{"compound": "GeBi3SbTe7", "space_group": "P3m1, #156", "system": "(0001)-plane biaxial strain: +1.5%", "method": "DFT (PBE)", "theoretical minimum direct band gap [eV]": 0.303}
{"compound": "GeSi3", "space_group": "P-4m2, #115", "method": "GW (G0W0 from PBE)", "theoretical minimum direct band gap [eV]": 1.090}
{"compound": "AlN", "space_group": "Fm-3m", "method": "DFT-LDA", "theoretical minimum direct band gap [eV]": 6.371, "expt.": "AlN (F-43m): smallest direct gap = 5.93 eV (film, spectroscopic ellipsometry)"}
{"compound": "In7P6As", "space_group": "R3m, #160", "system": "(0001)-plane biaxial strain: +1.6%", "method": "PBE+D3(BJ)", "theoretical minimum direct band gap [eV]": 0.281}